compound & symmetry & case & theory & result & expt. \\
\hline
PbSb2O6-type MnO6Sb2 & - & - & r2SCAN & theoretical E_gap 1.4 eV & MnO6Sb2 (P321): band gap 1.78 eV (nanostructure, photoacoustic spectroscopy) \\
AlCl7S & #7 & - & HSE06 & theoretical minimum direct band gap 4.06 eV & - \\
FeRu2Sc & #225 & - & r2SCAN & rigidity modulus 88 GPa; modulus of elasticity 228 GPa & - \\
Fe4F13 & R3 & - & r2SCAN+U & density 3.44 g cm⁻³; energy above the convex hull of competing phases 44 meV/atom & - \\
B2Fe3Gd & #191 & (10-11) facet & r2SCAN & work function Φ 3.7 eV & - \\
AgAl3O5 & Cm & - & r2SCAN & magnetic moment per atom 0.0 μ_B/atom & - \\
CuO5TaTi & #4 & - & r2SCAN & rigidity modulus 34.3 GPa; modulus of elasticity 87.9 GPa & - \\
Co3Cu5 & R-3m & (01-15) surface & r2SCAN & surface energy γ 1.9 J/m² & - \\
CsI2Rb2 & #164 & (0001) facet & r2SCAN+rVV10 & surface energy γ 0.2 J/m² & - \\
AuScO & P4/nmm & - & r2SCAN & magnetic moment per atom 0.0 μ_B/atom & - \\
La2Be2GeSi & P-6m2 & (11-24) surface & r2SCAN & surface energy γ 1.3 J/m² & - \\
Sc2Ta2N & P4/nmm & - & r2SCAN & enthalpy of formation -0.7 eV per atom & - \\